Relaxed structures from a DFT study of In on W's site in WS2 (P63/mmc)

They can include metastable forms and reference structures, such as a clean host or a free molecule. Learned potentials proposed many of the starting structures, and made any amorphous part.

A periodic cell (InS76W37, charge -2, atomic moments summing to 0.8 μB), relaxed in r2SCAN+rVV10:
114
Lattice="-11.0967 -8.2372 0 -12.6819 5.4914 0 -6.341 0 -12.4942" pbc="T T T"
S -15.715 -7.411 -10.965
S -17.448 -4.404 -10.966
S -8.067 0.834 -10.957
S -23.759 -4.585 -10.934
S -20.598 -4.581 -10.915
S -14.282 -4.585 -10.916
S -25.314 -1.853 -10.943
S -9.564 -1.868 -10.943
S -22.179 -1.831 -10.935
S -19.036 -1.765 -10.944
S -15.851 -1.776 -10.944
S -12.704 -1.846 -10.933
S -23.793 0.9 -10.934
S -20.621 0.933 -10.934
S -17.444 0.939 -10.935
S -14.27 0.914 -10.938
S -11.15 0.892 -10.944
S -15.808 3.627 -10.945
S -19.029 3.673 -10.915
In -17.424 -6.393 -9.365
W -14.177 -6.43 -9.37
W -25.338 -3.678 -9.37
W -22.183 -3.662 -9.37
W -12.696 -3.674 -9.37
W -19.056 -3.558 -9.37
W -15.829 -3.569 -9.37
W -7.998 -0.986 -9.369
W -23.762 -0.931 -9.37
W -20.611 -0.887 -9.37
W -17.443 -0.879 -9.37
W -14.275 -0.902 -9.37
W -11.129 -0.933 -9.37
W -22.223 1.82 -9.37
W -19.032 1.843 -9.37
W -15.84 1.826 -9.37
W -12.696 1.818 -9.37
W -9.608 1.808 -9.369
W -17.372 4.501 -9.37
S -15.713 -7.412 -7.772
S -20.599 -4.58 -7.824
S -14.281 -4.585 -7.823
S -11.111 -4.592 -7.806
S -17.448 -4.401 -7.771
S -25.313 -1.853 -7.797
S -9.564 -1.869 -7.796
S -22.179 -1.831 -7.806
S -19.036 -1.765 -7.796
S -15.851 -1.775 -7.796
S -12.704 -1.846 -7.806
S -8.069 0.833 -7.779
S -20.621 0.933 -7.806
S -17.443 0.939 -7.805
S -14.27 0.914 -7.802
S -11.151 0.892 -7.795
S -15.808 3.627 -7.795
S -19.028 3.673 -7.824
S -12.663 3.652 -7.806
S -17.436 -6.406 -4.692
S -14.264 -6.406 -4.685
S -11.096 -6.406 -4.679
S -22.193 -3.659 -4.683
S -19.024 -3.659 -4.687
S -15.85 -3.66 -4.688
S -12.68 -3.661 -4.683
S -9.512 -3.662 -4.682
S -20.61 -0.915 -4.682
S -17.438 -0.915 -4.686
S -14.265 -0.915 -4.684
S -11.095 -0.915 -4.685
S -7.926 -0.917 -4.688
S -4.754 -0.916 -4.687
S -19.023 1.831 -4.685
S -15.852 1.831 -4.684
S -12.681 1.832 -4.684
S -9.512 1.832 -4.688
S -14.266 4.579 -4.683
W -12.681 -7.321 -3.119
W -20.608 -4.575 -3.123
W -17.437 -4.575 -3.128
W -14.266 -4.575 -3.123
W -11.096 -4.575 -3.118
W -7.925 -4.576 -3.122
W -22.193 -1.83 -3.117
W -19.023 -1.83 -3.123
W -15.852 -1.83 -3.124
W -12.68 -1.83 -3.122
W -9.51 -1.83 -3.123
W -6.34 -1.83 -3.124
W -17.437 0.916 -3.123
W -14.266 0.916 -3.123
W -11.096 0.916 -3.124
W -7.925 0.916 -3.129
W -4.754 0.916 -3.127
W -15.852 3.662 -3.123
W -12.681 3.662 -3.122
S -14.269 -6.406 -1.56
S -11.097 -6.406 -1.554
S -22.192 -3.662 -1.558
S -19.021 -3.661 -1.563
S -15.853 -3.661 -1.563
S -12.683 -3.66 -1.559
S -9.509 -3.659 -1.558
S -6.34 -3.66 -1.561
S -20.606 -0.914 -1.559
S -17.436 -0.915 -1.562
S -14.267 -0.915 -1.562
S -11.095 -0.914 -1.561
S -7.925 -0.913 -1.564
S -4.755 -0.913 -1.562
S -15.852 1.831 -1.562
S -12.681 1.831 -1.561
S -9.51 1.83 -1.564
S -6.341 1.832 -1.567
S -14.267 4.576 -1.559

A periodic cell (InS36W17, charge +1), relaxed in HSE06:
54
Lattice="9.5115 0 0 4.7557 8.2372 0 0 0 12.4942" pbc="T T T"
S 1.747 0.786 1.533
S 4.774 0.892 1.543
S 9.484 3.87 1.531
S 7.953 6.426 1.494
S 11.086 6.44 1.54
S 7.84 0.862 1.558
S 3.115 3.627 1.608
S 6.341 3.655 1.589
S 4.752 6.401 1.585
W 3.255 1.741 3.13
W 6.272 1.808 3.123
In 9.574 1.87 3.119
W 4.734 4.56 3.124
W 7.859 4.713 3.126
W 11.065 4.697 3.12
W 6.42 7.192 3.122
W 9.506 7.32 3.124
W 12.637 7.266 3.125
S 3.113 3.63 4.641
S 1.744 0.788 4.716
S 4.779 0.891 4.708
S 7.844 0.862 4.686
S 6.341 3.655 4.66
S 9.485 3.871 4.715
S 4.751 6.401 4.662
S 11.086 6.438 4.706
S 7.953 6.423 4.755
S 3.17 1.829 7.824
S 6.338 1.83 7.825
S 9.51 1.83 7.823
S 4.751 4.574 7.824
S 7.923 4.575 7.825
S 11.095 4.576 7.823
S 6.339 7.321 7.827
S 9.511 7.325 7.826
S 12.681 7.322 7.824
W 1.589 0.92 9.372
W 4.759 0.921 9.372
W 7.931 0.92 9.371
W 3.172 3.664 9.371
W 6.343 3.665 9.371
W 9.515 3.666 9.37
W 4.758 6.41 9.37
W 7.93 6.412 9.371
W 11.101 6.41 9.37
S 3.169 1.83 10.919
S 6.34 1.831 10.918
S 9.51 1.831 10.919
S 4.751 4.574 10.918
S 7.924 4.576 10.915
S 11.095 4.577 10.917
S 6.338 7.321 10.917
S 9.513 7.321 10.916
S 12.679 7.321 10.917

A periodic cell (InS36W17, net moment 1 μB), relaxed in HSE06:
54
Lattice="9.5115 0 0 4.7557 8.2372 0 0 0 12.4942" pbc="T T T"
S 1.716 0.806 1.535
S 4.752 0.899 1.545
S 9.483 3.842 1.534
S 7.949 6.426 1.511
S 11.076 6.422 1.542
S 7.812 0.85 1.554
S 3.146 3.652 1.592
S 6.346 3.654 1.588
S 4.75 6.414 1.582
W 3.235 1.787 3.12
W 6.261 1.803 3.121
In 9.545 1.861 3.131
W 4.748 4.575 3.12
W 7.882 4.698 3.121
W 11.091 4.664 3.12
W 6.411 7.225 3.119
W 9.498 7.318 3.12
W 12.621 7.259 3.121
S 3.146 3.651 4.647
S 1.721 0.802 4.709
S 7.807 0.846 4.694
S 4.752 0.898 4.695
S 6.346 3.654 4.653
S 9.483 3.848 4.713
S 4.751 6.413 4.658
S 7.949 6.426 4.729
S 11.076 6.42 4.698
S 3.17 1.831 7.82
S 6.34 1.83 7.82
S 9.511 1.831 7.818
S 4.754 4.576 7.82
S 7.924 4.576 7.821
S 11.097 4.576 7.819
S 6.34 7.322 7.821
S 9.512 7.324 7.821
S 12.681 7.322 7.819
W 1.59 0.92 9.368
W 4.76 0.921 9.368
W 7.931 0.92 9.367
W 3.174 3.665 9.367
W 6.345 3.665 9.368
W 9.516 3.666 9.367
W 4.76 6.411 9.367
W 7.93 6.411 9.367
W 11.102 6.411 9.367
S 3.17 1.831 10.915
S 6.341 1.83 10.915
S 9.511 1.831 10.916
S 4.754 4.575 10.915
S 7.925 4.575 10.913
S 11.097 4.576 10.914
S 6.34 7.321 10.914
S 9.513 7.322 10.913
S 12.681 7.322 10.915

A periodic cell (InS36W17, charge -1), relaxed in HSE06:
54
Lattice="9.5115 0 0 4.7557 8.2372 0 0 0 12.4942" pbc="T T T"
S 1.713 0.809 1.536
S 7.797 0.836 1.547
S 9.488 3.827 1.538
S 7.961 6.425 1.526
S 11.078 6.403 1.548
S 4.743 0.911 1.555
S 3.181 3.671 1.579
S 6.357 3.66 1.583
S 4.759 6.429 1.585
W 3.222 1.835 3.119
W 6.26 1.817 3.119
In 9.545 1.857 3.12
W 4.769 4.587 3.119
W 11.123 4.629 3.12
W 7.903 4.683 3.12
W 6.427 7.245 3.118
W 9.504 7.316 3.119
W 12.617 7.253 3.119
S 1.713 0.808 4.7
S 7.797 0.834 4.691
S 4.743 0.91 4.683
S 3.181 3.671 4.659
S 6.356 3.659 4.655
S 9.488 3.827 4.703
S 4.76 6.429 4.652
S 7.96 6.425 4.712
S 11.079 6.402 4.691
S 3.17 1.831 7.82
S 6.34 1.83 7.819
S 9.511 1.83 7.819
S 4.755 4.576 7.82
S 7.925 4.576 7.82
S 11.096 4.575 7.819
S 6.34 7.321 7.821
S 9.512 7.324 7.821
S 12.681 7.322 7.819
W 1.589 0.919 9.368
W 4.76 0.921 9.369
W 7.93 0.919 9.368
W 3.174 3.664 9.368
W 6.345 3.664 9.368
W 9.515 3.665 9.368
W 4.759 6.411 9.368
W 7.93 6.411 9.368
W 11.102 6.41 9.368
S 3.169 1.83 10.917
S 6.341 1.829 10.918
S 9.511 1.83 10.918
S 4.755 4.575 10.917
S 7.925 4.575 10.915
S 11.096 4.575 10.916
S 6.34 7.321 10.916
S 9.513 7.322 10.915
S 12.681 7.322 10.917

A periodic cell (InS36W17, charge -2, net moment 1 μB), relaxed in HSE06:
54
Lattice="9.5115 0 0 4.7557 8.2372 0 0 0 12.4942" pbc="T T T"
S 1.698 0.823 1.532
S 7.81 0.849 1.549
S 4.747 0.907 1.545
S 9.487 3.812 1.529
S 7.946 6.42 1.542
S 11.078 6.41 1.546
S 3.166 3.663 1.584
S 6.34 3.664 1.585
S 4.754 6.414 1.588
W 3.229 1.822 3.121
W 6.251 1.82 3.121
In 9.543 1.857 3.127
W 4.751 4.577 3.121
W 11.114 4.635 3.121
W 7.892 4.66 3.12
W 6.401 7.253 3.122
W 9.502 7.319 3.121
W 12.619 7.253 3.122
S 1.701 0.82 4.713
S 7.808 0.846 4.697
S 4.747 0.905 4.697
S 3.166 3.663 4.658
S 6.341 3.664 4.656
S 9.487 3.813 4.715
S 4.755 6.413 4.655
S 7.946 6.419 4.7
S 11.078 6.409 4.696
S 3.17 1.831 7.817
S 6.341 1.83 7.817
S 9.511 1.831 7.816
S 4.755 4.577 7.817
S 7.925 4.576 7.818
S 11.096 4.576 7.817
S 6.339 7.322 7.818
S 9.511 7.324 7.819
S 12.682 7.324 7.816
W 1.589 0.92 9.367
W 4.76 0.921 9.367
W 7.931 0.92 9.367
W 3.174 3.665 9.367
W 6.345 3.664 9.367
W 9.516 3.666 9.367
W 4.759 6.411 9.367
W 7.929 6.41 9.367
W 11.102 6.411 9.367
S 3.169 1.83 10.918
S 6.342 1.829 10.918
S 9.511 1.83 10.918
S 4.755 4.576 10.917
S 7.925 4.575 10.916
S 11.097 4.576 10.916
S 6.34 7.322 10.916
S 9.512 7.322 10.915
S 12.682 7.323 10.917

A periodic cell (InS36W17, charge -3), relaxed in HSE06:
54
Lattice="9.5115 0 0 4.7557 8.2372 0 0 0 12.4942" pbc="T T T"
S 1.715 0.832 1.542
S 7.844 0.849 1.542
S 4.785 0.895 1.538
S 9.521 3.796 1.537
S 11.11 6.42 1.545
S 3.177 3.646 1.599
S 6.356 3.661 1.591
S 4.78 6.39 1.594
S 7.958 6.411 1.57
W 3.272 1.792 3.132
W 6.271 1.816 3.129
In 9.546 1.833 3.138
W 4.765 4.561 3.13
W 7.916 4.629 3.127
W 11.128 4.651 3.129
W 12.656 7.241 3.132
W 6.395 7.254 3.134
W 9.537 7.32 3.13
S 1.722 0.827 4.728
S 7.841 0.844 4.723
S 4.788 0.894 4.722
S 3.176 3.648 4.662
S 6.358 3.662 4.665
S 9.521 3.796 4.722
S 4.778 6.387 4.671
S 7.96 6.408 4.691
S 11.11 6.417 4.715
S 3.17 1.83 7.821
S 6.342 1.829 7.82
S 9.511 1.832 7.82
S 4.756 4.576 7.82
S 7.925 4.575 7.823
S 11.096 4.576 7.821
S 6.338 7.322 7.822
S 9.511 7.324 7.822
S 12.681 7.325 7.819
W 1.589 0.92 9.372
W 4.761 0.92 9.374
W 7.931 0.92 9.373
W 3.175 3.665 9.373
W 6.343 3.662 9.373
W 9.515 3.665 9.374
W 4.757 6.41 9.373
W 7.929 6.411 9.373
W 11.102 6.412 9.373
S 3.169 1.83 10.925
S 6.343 1.828 10.928
S 9.512 1.831 10.926
S 4.756 4.576 10.927
S 7.924 4.575 10.923
S 11.097 4.577 10.924
S 6.339 7.323 10.924
S 9.512 7.322 10.924
S 12.681 7.324 10.925

A periodic cell (InS36W17, charge -1, net moment 2 μB), relaxed in HSE06:
54
Lattice="9.5115 0 0 4.7557 8.2372 0 0 0 12.4942" pbc="T T T"
S 1.72 0.828 1.531
S 4.769 0.896 1.53
S 7.823 0.856 1.546
S 9.503 3.832 1.528
S 7.946 6.424 1.533
S 11.086 6.435 1.532
S 3.143 3.647 1.599
S 6.345 3.663 1.588
S 4.758 6.404 1.584
W 3.261 1.775 3.12
W 6.259 1.81 3.119
In 9.54 1.855 3.119
W 4.746 4.569 3.119
W 7.891 4.67 3.119
W 11.095 4.685 3.119
W 6.393 7.244 3.119
W 9.514 7.327 3.119
W 12.632 7.258 3.12
S 3.143 3.647 4.64
S 1.72 0.828 4.708
S 4.77 0.895 4.71
S 7.824 0.854 4.693
S 6.346 3.663 4.651
S 9.504 3.832 4.711
S 4.758 6.404 4.656
S 7.946 6.423 4.706
S 11.086 6.434 4.707
S 3.17 1.83 7.82
S 6.341 1.83 7.82
S 9.511 1.831 7.818
S 4.754 4.575 7.819
S 7.925 4.575 7.82
S 11.096 4.576 7.819
S 6.339 7.322 7.82
S 9.511 7.323 7.821
S 12.682 7.323 7.819
W 1.589 0.919 9.368
W 4.76 0.921 9.368
W 7.931 0.92 9.368
W 3.174 3.664 9.368
W 6.344 3.664 9.368
W 9.516 3.665 9.368
W 4.759 6.41 9.368
W 7.929 6.41 9.368
W 11.102 6.41 9.367
S 3.17 1.83 10.917
S 6.342 1.83 10.917
S 9.511 1.83 10.917
S 4.755 4.575 10.916
S 7.925 4.575 10.915
S 11.097 4.576 10.916
S 6.339 7.321 10.916
S 9.512 7.321 10.915
S 12.682 7.322 10.916

A periodic cell (InS36W17, net moment 3 μB), relaxed in HSE06:
54
Lattice="9.5115 0 0 4.7557 8.2372 0 0 0 12.4942" pbc="T T T"
S 1.708 0.826 1.523
S 4.767 0.903 1.546
S 7.827 0.856 1.532
S 9.497 3.822 1.521
S 7.944 6.422 1.544
S 11.089 6.428 1.544
S 3.154 3.653 1.59
S 6.345 3.661 1.585
S 4.757 6.409 1.585
W 3.237 1.79 3.12
W 6.274 1.806 3.12
In 9.537 1.853 3.119
W 4.746 4.569 3.12
W 7.91 4.656 3.12
W 11.095 4.657 3.119
W 6.398 7.268 3.119
W 9.516 7.327 3.12
W 12.628 7.274 3.119
S 3.154 3.653 4.65
S 1.708 0.826 4.716
S 4.766 0.902 4.694
S 7.828 0.856 4.707
S 6.345 3.661 4.654
S 9.498 3.822 4.718
S 4.757 6.408 4.655
S 7.945 6.421 4.696
S 11.09 6.427 4.694
S 3.171 1.83 7.821
S 6.34 1.829 7.821
S 9.511 1.83 7.82
S 4.755 4.575 7.82
S 7.925 4.576 7.82
S 11.096 4.575 7.82
S 6.34 7.321 7.821
S 9.51 7.322 7.822
S 12.682 7.322 7.82
W 1.59 0.92 9.368
W 4.76 0.92 9.369
W 7.931 0.92 9.368
W 3.175 3.665 9.368
W 6.345 3.665 9.367
W 9.516 3.665 9.367
W 4.76 6.411 9.368
W 7.929 6.41 9.368
W 11.102 6.411 9.367
S 3.169 1.83 10.916
S 6.341 1.83 10.916
S 9.511 1.831 10.916
S 4.755 4.575 10.915
S 7.925 4.576 10.914
S 11.096 4.577 10.914
S 6.34 7.321 10.915
S 9.511 7.321 10.914
S 12.681 7.322 10.915

A periodic cell (InS36W17, charge +1), relaxed in DD-RSH-CAM:
54
Lattice="9.5115 0 0 4.7557 8.2372 0 0 0 12.4942" pbc="T T T"
S 1.748 0.784 1.526
S 4.773 0.895 1.545
S 9.483 3.872 1.524
S 7.952 6.426 1.493
S 11.088 6.438 1.542
S 7.838 0.861 1.552
S 3.119 3.628 1.602
S 6.341 3.656 1.584
S 4.753 6.401 1.58
W 3.248 1.747 3.131
W 6.276 1.812 3.122
In 9.575 1.87 3.119
W 4.735 4.561 3.124
W 7.86 4.71 3.126
W 11.067 4.688 3.12
W 6.419 7.194 3.122
W 9.505 7.32 3.124
W 12.641 7.267 3.125
S 3.116 3.633 4.648
S 1.744 0.786 4.723
S 4.778 0.893 4.707
S 7.843 0.861 4.693
S 6.341 3.657 4.666
S 9.483 3.872 4.722
S 4.752 6.401 4.667
S 11.088 6.436 4.704
S 7.953 6.423 4.756
S 3.17 1.828 7.822
S 6.338 1.829 7.822
S 9.51 1.83 7.821
S 4.75 4.573 7.822
S 7.923 4.575 7.823
S 11.095 4.575 7.82
S 6.338 7.321 7.825
S 9.511 7.325 7.824
S 12.68 7.321 7.821
W 1.589 0.919 9.372
W 4.759 0.921 9.372
W 7.931 0.921 9.371
W 3.173 3.664 9.371
W 6.343 3.664 9.371
W 9.515 3.666 9.37
W 4.757 6.41 9.37
W 7.93 6.412 9.371
W 11.101 6.41 9.369
S 3.168 1.83 10.921
S 6.339 1.83 10.921
S 9.51 1.831 10.921
S 4.75 4.574 10.92
S 7.923 4.575 10.916
S 11.094 4.577 10.919
S 6.337 7.321 10.918
S 9.513 7.321 10.918
S 12.679 7.32 10.919

A periodic cell (InS36W17, net moment 1 μB), relaxed in DD-RSH-CAM:
54
Lattice="9.5115 0 0 4.7557 8.2372 0 0 0 12.4942" pbc="T T T"
S 1.72 0.803 1.53
S 7.811 0.849 1.549
S 4.753 0.901 1.544
S 9.482 3.846 1.529
S 7.95 6.426 1.508
S 11.078 6.422 1.541
S 3.147 3.652 1.589
S 6.346 3.655 1.583
S 4.751 6.414 1.578
W 3.233 1.788 3.12
W 6.262 1.806 3.121
In 9.546 1.861 3.131
W 4.749 4.575 3.12
W 7.88 4.698 3.121
W 11.091 4.662 3.12
W 6.411 7.223 3.119
W 9.498 7.319 3.12
W 12.624 7.26 3.121
S 1.724 0.8 4.714
S 7.806 0.844 4.699
S 4.753 0.899 4.696
S 3.147 3.651 4.651
S 6.346 3.655 4.658
S 9.482 3.852 4.717
S 4.752 6.413 4.662
S 7.949 6.426 4.731
S 11.077 6.42 4.699
S 3.17 1.83 7.818
S 6.34 1.83 7.817
S 9.511 1.83 7.816
S 4.754 4.575 7.817
S 7.924 4.576 7.818
S 11.096 4.576 7.817
S 6.339 7.321 7.819
S 9.512 7.324 7.819
S 12.681 7.322 7.817
W 1.589 0.92 9.368
W 4.76 0.921 9.368
W 7.931 0.92 9.367
W 3.174 3.665 9.367
W 6.344 3.665 9.368
W 9.516 3.665 9.366
W 4.759 6.41 9.367
W 7.93 6.411 9.367
W 11.102 6.411 9.367
S 3.17 1.83 10.918
S 6.34 1.83 10.918
S 9.511 1.831 10.918
S 4.754 4.575 10.918
S 7.924 4.575 10.915
S 11.096 4.576 10.916
S 6.339 7.321 10.916
S 9.513 7.322 10.916
S 12.681 7.321 10.917

A periodic cell (InS36W17, charge -1), relaxed in DD-RSH-CAM:
54
Lattice="9.5115 0 0 4.7557 8.2372 0 0 0 12.4942" pbc="T T T"
S 1.715 0.808 1.531
S 7.796 0.835 1.541
S 9.488 3.83 1.532
S 7.96 6.425 1.526
S 11.08 6.404 1.546
S 4.745 0.913 1.554
S 3.181 3.671 1.577
S 6.356 3.66 1.579
S 4.759 6.428 1.581
W 3.221 1.834 3.119
W 6.263 1.819 3.119
In 9.544 1.856 3.12
W 4.768 4.587 3.119
W 11.122 4.629 3.12
W 7.904 4.68 3.12
W 6.424 7.247 3.118
W 9.505 7.317 3.119
W 12.62 7.255 3.119
S 1.715 0.807 4.706
S 7.797 0.834 4.698
S 4.745 0.912 4.684
S 3.181 3.671 4.661
S 6.356 3.66 4.659
S 9.489 3.83 4.708
S 4.76 6.428 4.657
S 7.96 6.425 4.712
S 11.081 6.403 4.692
S 3.169 1.83 7.818
S 6.34 1.829 7.817
S 9.51 1.83 7.816
S 4.754 4.576 7.817
S 7.924 4.575 7.818
S 11.096 4.575 7.817
S 6.339 7.321 7.819
S 9.511 7.324 7.818
S 12.68 7.322 7.817
W 1.589 0.919 9.369
W 4.76 0.921 9.369
W 7.93 0.919 9.368
W 3.174 3.664 9.368
W 6.344 3.664 9.368
W 9.515 3.665 9.368
W 4.759 6.41 9.368
W 7.93 6.41 9.368
W 11.102 6.41 9.368
S 3.169 1.83 10.92
S 6.34 1.829 10.92
S 9.51 1.83 10.92
S 4.755 4.575 10.919
S 7.924 4.575 10.917
S 11.096 4.575 10.918
S 6.34 7.321 10.918
S 9.512 7.322 10.918
S 12.681 7.321 10.919

A periodic cell (InS36W17, charge -2, net moment 1 μB), relaxed in DD-RSH-CAM with forces of up to 0.10 eV/Å left:
54
Lattice="9.5115 0 0 4.7557 8.2372 0 0 0 12.4942" pbc="T T T"
S 1.694 0.824 1.528
S 7.813 0.85 1.542
S 4.749 0.908 1.546
S 9.487 3.81 1.525
S 7.943 6.42 1.543
S 11.08 6.412 1.546
S 3.163 3.661 1.583
S 6.34 3.663 1.581
S 4.753 6.413 1.585
W 3.228 1.818 3.122
W 6.257 1.82 3.121
In 9.541 1.857 3.129
W 4.753 4.579 3.121
W 11.11 4.639 3.121
W 7.898 4.66 3.12
W 6.399 7.257 3.122
W 9.505 7.321 3.121
W 12.623 7.256 3.122
S 1.699 0.82 4.719
S 7.81 0.846 4.706
S 4.749 0.907 4.696
S 3.162 3.661 4.659
S 6.341 3.664 4.659
S 9.487 3.813 4.72
S 4.754 6.411 4.66
S 7.944 6.419 4.699
S 11.08 6.41 4.697
S 3.171 1.831 7.816
S 6.342 1.83 7.815
S 9.512 1.831 7.814
S 4.755 4.577 7.814
S 7.925 4.576 7.817
S 11.097 4.576 7.815
S 6.34 7.322 7.817
S 9.512 7.324 7.817
S 12.682 7.324 7.814
W 1.588 0.918 9.366
W 4.758 0.92 9.367
W 7.929 0.919 9.366
W 3.173 3.664 9.367
W 6.342 3.663 9.367
W 9.514 3.665 9.367
W 4.757 6.409 9.367
W 7.928 6.41 9.367
W 11.101 6.409 9.366
S 3.17 1.831 10.918
S 6.343 1.83 10.919
S 9.512 1.831 10.919
S 4.756 4.576 10.919
S 7.925 4.575 10.916
S 11.097 4.576 10.917
S 6.34 7.322 10.917
S 9.513 7.322 10.917
S 12.682 7.323 10.918

A periodic cell (InS36W17, charge -3), relaxed in DD-RSH-CAM with forces of up to 0.13 eV/Å left:
54
Lattice="9.5115 0 0 4.7557 8.2372 0 0 0 12.4942" pbc="T T T"
S 1.714 0.831 1.54
S 4.785 0.895 1.537
S 7.845 0.85 1.539
S 9.52 3.795 1.534
S 11.11 6.421 1.544
S 3.175 3.645 1.598
S 6.356 3.659 1.588
S 4.779 6.393 1.594
S 7.957 6.411 1.565
W 3.275 1.789 3.133
W 6.272 1.813 3.129
In 9.549 1.834 3.143
W 4.769 4.564 3.131
W 7.921 4.635 3.127
W 11.126 4.654 3.129
W 12.654 7.243 3.134
W 6.403 7.257 3.135
W 9.537 7.321 3.131
S 1.724 0.826 4.735
S 7.841 0.844 4.729
S 4.788 0.893 4.724
S 3.174 3.647 4.664
S 6.36 3.659 4.667
S 9.52 3.796 4.728
S 4.777 6.389 4.675
S 7.96 6.408 4.697
S 11.109 6.417 4.718
S 3.171 1.83 7.819
S 6.342 1.828 7.818
S 9.512 1.833 7.818
S 4.757 4.577 7.815
S 7.924 4.575 7.821
S 11.097 4.577 7.819
S 6.337 7.321 7.821
S 9.512 7.323 7.819
S 12.682 7.326 7.815
W 1.587 0.918 9.37
W 4.759 0.917 9.373
W 7.929 0.919 9.372
W 3.175 3.665 9.372
W 6.34 3.659 9.372
W 9.514 3.665 9.373
W 4.754 6.409 9.372
W 7.928 6.41 9.372
W 11.099 6.411 9.371
S 3.17 1.831 10.925
S 6.343 1.828 10.929
S 9.513 1.831 10.926
S 4.757 4.577 10.929
S 7.922 4.575 10.922
S 11.097 4.578 10.924
S 6.338 7.322 10.923
S 9.513 7.322 10.925
S 12.681 7.325 10.925

A periodic cell (InS36W17, charge -1, net moment 2 μB), relaxed in DD-RSH-CAM:
54
Lattice="9.5115 0 0 4.7557 8.2372 0 0 0 12.4942" pbc="T T T"
S 1.717 0.828 1.526
S 4.768 0.899 1.53
S 7.825 0.857 1.542
S 9.502 3.829 1.522
S 7.945 6.423 1.534
S 11.087 6.433 1.533
S 3.144 3.647 1.596
S 6.345 3.663 1.584
S 4.758 6.405 1.582
W 3.26 1.779 3.12
W 6.261 1.812 3.119
In 9.543 1.857 3.118
W 4.749 4.572 3.119
W 7.894 4.668 3.119
W 11.096 4.682 3.119
W 6.396 7.247 3.119
W 9.517 7.329 3.119
W 12.634 7.26 3.12
S 3.144 3.648 4.643
S 1.716 0.827 4.712
S 4.769 0.897 4.709
S 7.826 0.855 4.697
S 6.346 3.663 4.653
S 9.502 3.828 4.716
S 4.758 6.405 4.658
S 7.945 6.422 4.705
S 11.087 6.431 4.705
S 3.17 1.831 7.819
S 6.341 1.83 7.819
S 9.511 1.831 7.817
S 4.755 4.576 7.817
S 7.925 4.575 7.819
S 11.097 4.576 7.818
S 6.339 7.322 7.82
S 9.511 7.323 7.82
S 12.682 7.323 7.818
W 1.588 0.918 9.368
W 4.758 0.92 9.369
W 7.93 0.919 9.368
W 3.173 3.664 9.368
W 6.342 3.663 9.368
W 9.514 3.664 9.368
W 4.757 6.408 9.368
W 7.928 6.409 9.368
W 11.101 6.409 9.367
S 3.17 1.83 10.918
S 6.342 1.83 10.918
S 9.512 1.831 10.919
S 4.755 4.575 10.919
S 7.925 4.575 10.916
S 11.097 4.576 10.917
S 6.339 7.321 10.917
S 9.512 7.321 10.916
S 12.682 7.322 10.917

A periodic cell (InS36W17, net moment 3 μB), relaxed in DD-RSH-CAM with forces of up to 0.10 eV/Å left:
54
Lattice="9.5115 0 0 4.7557 8.2372 0 0 0 12.4942" pbc="T T T"
S 1.706 0.826 1.517
S 4.766 0.906 1.548
S 7.829 0.857 1.527
S 9.496 3.82 1.515
S 7.942 6.42 1.544
S 11.091 6.425 1.546
S 3.155 3.653 1.587
S 6.345 3.661 1.583
S 4.757 6.409 1.581
W 3.234 1.793 3.12
W 6.278 1.809 3.121
In 9.54 1.854 3.118
W 4.75 4.572 3.119
W 7.912 4.654 3.12
W 11.095 4.652 3.119
W 6.398 7.27 3.119
W 9.518 7.328 3.119
W 12.632 7.277 3.118
S 1.705 0.826 4.721
S 4.766 0.905 4.692
S 7.83 0.857 4.712
S 3.155 3.655 4.652
S 6.345 3.662 4.657
S 9.497 3.819 4.724
S 4.756 6.408 4.657
S 7.943 6.42 4.695
S 11.092 6.425 4.692
S 3.171 1.83 7.821
S 6.34 1.829 7.821
S 9.512 1.83 7.819
S 4.755 4.575 7.819
S 7.925 4.576 7.82
S 11.096 4.575 7.819
S 6.34 7.321 7.822
S 9.51 7.323 7.822
S 12.683 7.322 7.82
W 1.588 0.918 9.368
W 4.758 0.919 9.369
W 7.93 0.919 9.368
W 3.174 3.664 9.368
W 6.343 3.664 9.367
W 9.514 3.664 9.367
W 4.758 6.409 9.368
W 7.928 6.409 9.368
W 11.1 6.41 9.367
S 3.17 1.831 10.917
S 6.342 1.831 10.916
S 9.511 1.831 10.917
S 4.755 4.576 10.917
S 7.925 4.576 10.914
S 11.097 4.577 10.915
S 6.34 7.322 10.915
S 9.511 7.321 10.915
S 12.681 7.322 10.915
